Computed values

1. zircon-type LuVO4 [I41/amd], +2.4% biaxial strain in the (001) plane: HSE06 strain component in the direction normal to (001) -1.216 %
2. ScAgS2 [C2]: PBE0 calculated band-gap energy 2.6 eV
3. Ba2BiNbO6 [C2/m], +1.6% uniaxial strain along [001]: revM06 calculated band-gap energy 4.9 eV; vs observed: Ba2BiNbO6 (double perovskite, R-3): band gap 2.8 eV (film, 300 K, UV-vis-NIR absorption)
4. Ti3MoC2As2 [P3m1]: r²SCAN DOS within ~0.2 eV of E_F 0.235 states/eV per atom